Computed values

1. delafossite AgAlO2 (R-3m), -1.2% uniaxial strain along [0001]: PET-OMat-S (machine-learned potential) (remark: without LO-TO splitting) maximum zone-center phonon frequency (no LO-TO splitting) 684 1/cm [experiment: unstrained AgAlO2 (3-layer polytype, R-3m): highest zone-centre phonon 711 cm⁻¹ (powder, Raman)]
2. orthorhombic SiTa$_{2}$Zn (Pmmm): PET-OMat-S (machine-learned potential) (remark: without LO-TO splitting) maximum zone-center phonon frequency (no LO-TO splitting) 307 1/cm
3. cubic PRu$_{2}$ (Fm$\bar{3}$m): GGA-PBEsol (remark: without LO-TO splitting) maximum zone-center phonon frequency (no LO-TO splitting) 372 1/cm
4. tetragonal Al$_{2}$CuNi (P4/mmm), +2% biaxial (001) strain at constant perpendicular cell length: MACE-MPA-0 (machine-learned potential) (remark: without LO-TO splitting) maximum zone-center phonon frequency (no LO-TO splitting) 302 1/cm